Computed values

SnPb4Se2Te3 [R3m], P = 1 GPa
functional: GFN1-xTB (tight binding)
V/N: 27.2 A^3/atom

TiVCN [R3m]
functional: r2SCAN
V/N: 9.3 A^3/atom

W8SiC3 [R-3m]
functional: r2SCAN+rVV10
V/N: 13.2 A^3/atom

HfGeO4 [I41/a]
functional: SevenNet-l3i5 (machine-learned potential)
V/N: 10.6 A^3/atom
measured: volume 10.34 Å³/atom (diffraction)